DFT results

| Compound | Space group | Case | Functional | Remark | Result | measured |
|---|---|---|---|---|---|---|
| Ti4TaSiGe6 | P2 | - | DFT (PBEsol) | - | mean distance from Si to its 10 nearest neighbours 2.755 Å; mean distance from Ta to its 10 nearest neighbours 2.760 Å | - |
| calcium copper oxide CaCu2O3 | Pmmn | - | DFT (PBE) | - | calculated band gap 0.00 eV | - |
| cadmium telluride CdTe | - | (110) slab, 7.0 Å thick | HSE06@PBE | - | ionization energy 5.72 eV | ionisation energy = 5.8 eV ((110) face) |
| Ga2NAs | P3m1 | Ge substituting for As (site 1 of 2), 12.5% Ge | DFT (PBE) | - | lattice constant a 3.609 Å; lattice constant c 12.27 Å; mean distance from the doped site to its 4 nearest neighbours 2.413 Å; change in volume per atom -0.434 % | - |
| ordered In0.25Ga0.75P | R3m | Cd substitutional on Ga (Cd_Ga) (site 3 of 3), +3% (0001) biaxial strain ({111} of the parent cubic lattice), 1 out of 12 replaced | LAK | - | calculated widest gap near the Fermi level 1.363 eV; calculated gap between filled and empty levels 0.000 eV | - |
| CoCu2Ti | P4mm | - | DFT (PBEsol) | - | energy of formation -0.12 eV/atom | - |
| (010) W3GeSi5 surface | Fmm2 | 13.8 Å thick | DFT-LDA | doubtful: it includes the strain energy of another functional's geometry | surface energy 2.66 J/m2 | - |
| barium aluminum silicide BaAlSi | P-6m2 | Ga substitutional on Si (Ga_Si), 25% Ga substitution | rev-vdW-DF2 | - | density of states within about 0.4 eV of the Fermi level 0.535 states/eV per atom | - |